Calculated properties

With PET-OMat-S (machine-learned potential), we obtain for NbVPt2 [P4/mmm, No. 123] a formation energy of -0.6 eV per atom.
Calculations on MoRh6Sn [P4/mmm, No. 123] with PBEsol yield a density of electronic states g(E) within roughly 0.2 eV on either side of the Fermi level of 0.628 states/eV per atom.
With PBEsol, we obtain for Cu3I2ClBr6 [C2/m, No. 12] a formation energy of -0.3 eV per atom.
Calculations on BaSrPt2Zn3 [Cm, No. 8] with PBEsol yield a formation energy of -0.6 eV per atom.
Calculations on C5H8BrIN2OSe [P-1, No. 2] with HSE06+D3(BJ) yield a formation energy of -0.3 eV per atom.
Calculations on hcp lithium [P63/mmc, No. 194] with MEAM (force field) yield a shear modulus (VRH average) of 5.31 GPa, an isotropic Young's modulus in the Voigt–Reuss–Hill (VRH) scheme of 14.12 GPa, a Hill-averaged Poisson ratio of 0.329, an aggregate compressional wave velocity VP of 6.197 km/s, a polycrystalline shear wave velocity of 3.130 km/s and an elastic Debye temperature θD of 377.2 K. As measured, it has a Debye temperature of 355 K (hcp, calorimetric). As measured, Li (Im-3m) has a Young's modulus of 10.7 GPa (298 K, Hill average of elastic constants measured by nanoindentation), a longitudinal speed of sound of 6030 m/s and a transverse speed of sound of 2820 m/s (at 12 MHz). As measured, Li (bcc, Im-3m) has a Poisson's ratio of 0.36 (polycrystal, derived from measured elastic moduli). As measured, Li (β (bcc, A2), Im-3m) has a shear modulus of 4.2 GPa.
Calculations on RbSbV2O6 [I-42m, No. 121] with r2SCAN yield a lattice parameter a of 5.421 Å, a c-axis lattice parameter of 7.757 Å, a mass per unit volume of 5.902 g/cm3, an average nearest-neighbor distance of 2.058 Å, a min. Rb–1NN distance of 2.639 Å and a longest center-to-vertex distance in the Rb coordination polyhedron of 2.867 Å.
Calculations on Y6ScInN8 [P2/m, No. 10] with WC (remark: doubtful: it includes the strain energy of another functional's geometry) yield a formation energy of -1.6 eV per atom.
With r²SCAN+rVV10, we obtain for Nb2MoReTe8 [P3m1] a theoretical band-gap energy of 0.0 eV.
Calculations on CrAu5 [C2/m, No. 12] (-1% uniaxial strain along [001]) with PET-OMat-S (machine-learned potential) yield a volume of 17 Å³/atom.
Calculations on PtAgF6 [R-3, No. 148] (at 12 GPa) with r2SCAN yield a density of electronic states g(E) within roughly 0.2 eV on either side of the Fermi level of 0.906 states/eV per atom.
With HSE06+BSE, we obtain for Zn2Cd2S3Se [Pmm2, No. 25] a median energy of optical transitions of 5.316 eV.
With PBEsol, we obtain for PbSO3 [P21/m] (+2.4% shear strain between [010] and [100]) a directionally averaged hole effective mass (harmonic mean) of 2.644 m0, a strain-induced change in total energy of 0.644 meV per atom and a σ_shear of 0.588 GPa.
Calculations on Sc6TeO12 [R-3, No. 148] (at 8 GPa) with HSE06 yield a theoretical minimum direct band gap of 5.772 eV and a median energy of optical transitions of 10.69 eV.
With PET-OMat-S (machine-learned potential), we obtain for Ir3Cu2 [R-3m, No. 166] a shear modulus (VRH average) of 113.9 GPa, an isotropic Young's modulus in the Voigt–Reuss–Hill (VRH) scheme of 295.6 GPa, a c11 of 465.2 GPa, a c12 of 169.2 GPa, a c13 of 140.6 GPa and a c33 of 375.0 GPa.
With HSE06+D3, we obtain for C3H9ClSi [P21/m] (+3.6% shear strain between [001] and [010]) a theoretical band-gap energy of 7.2 eV.
Calculations on MnRh3Ga2 [P-3m1, No. 164] (spins parallel) with PBEsol yield a lattice parameter a of 4.229 Å, a c-axis lattice parameter of 5.189 Å, a mass per unit volume of 10.40 g/cm3 and an average nearest-neighbor distance of 2.566 Å.
With HSE06, we obtain for KLa2MnO5 [Immm, No. 71] (spins parallel) a maximum spin magnetic moment on a single atom of 3.298 μB.
With r2SCAN, we obtain for Mg2Cd3Se3Te2 [R3m, No. 160] (-4.5% biaxial strain in the (10-10) plane, other dimensions held) a directionally averaged hole effective mass (harmonic mean) of 0.343 m0, a strain-induced change in total energy of 44.52 meV per atom and a mean in-plane normal stress in the tension-positive convention of -5.505 GPa.
With PET-OMat-S (machine-learned potential), we obtain for HfCr4Ga3 [P4/mmm, No. 123] a c44 of 76.11 GPa, a Hill-averaged Poisson ratio of 0.280, an aggregate compressional wave velocity VP of 4.772 km/s, a polycrystalline shear wave velocity of 2.640 km/s and an elastic Debye temperature θD of 355.9 K.
Calculations on Mg4HgPbSe4Te2 [Cm] (+3% biaxial strain in the (010) plane, other dimensions held) with CHGNet 0.3.0 (machine-learned potential) yield a strain-induced change in total energy of 11.28 meV per atom and a mean in-plane normal stress in the tension-positive convention of 1.926 GPa.
With optPBE-vdW, we obtain for NbV3Se6Te2 [P3m1] (on the lattice of NbZr3Se6Te2) a net magnetic moment μ of 0.3 μ_B/atom.
With HSE06, we obtain for RbAlSe2O8 [P-3m1] (remark: doubtful) a directionally averaged hole effective mass (harmonic mean) of 1.978 m0.
Calculations on ScSb [P63/mmc] (started as NiAs type) with vdW-DF2 yield a volume of 28 Å³/atom. In the lab, ScSb (Fm-3m) shows a volume of 24.87 Å³/atom (diffraction).
Calculations on Al2B2P3As [P3m1, No. 156] with PBEsol yield a min. optical phonon freq. at Γ (imag. as negative) of 57.39 cm-1.
Calculations on Na3CaYSe4 [P-43m, No. 215] with PBEsol yield a volume of 30 Å³/atom.
Calculations on W2CoAl3 [R-3m, No. 166] (-3% biaxial strain in the (0001) plane) with BLYP yield a density of electronic states g(E) within roughly 0.2 eV on either side of the Fermi level of 0.300 states/eV per atom.
With PET-OMat-S (machine-learned potential), we obtain for MgHg2Hf3Ti3Ag3 [Cmm2, No. 35] a volume of 20 Å³/atom.
With HSE06, we obtain for Pd3Ag2Sn [Cmmm] a theoretical band-gap energy of 0.0 eV.
Calculations on SbTaO4 [Cmc21] with r2SCAN yield a mass per unit volume of 7.368 g/cm3, an average nearest-neighbor distance of 1.991 Å, a lattice parameter a of 3.897 Å, a cell length b of 15.26 Å, a c-axis lattice parameter of 5.559 Å and an avg. NN distance at the Sb site (6 neighbors) of 2.333 Å. Experimentally, SbTaO4 (stibiotantalite, Pna21) has a density of 7.53 g/cm³ (calculated from X-ray cell).
With r²SCANh, we obtain for C4H9NO2Te [P-1] a theoretical minimum direct band gap of 3.897 eV.
With HSE06, we obtain for Sn3Ge2Si7 [P3m1, No. 156] (-2% biaxial strain in the (11-20) plane) a theoretical band-gap energy of 0.5 eV.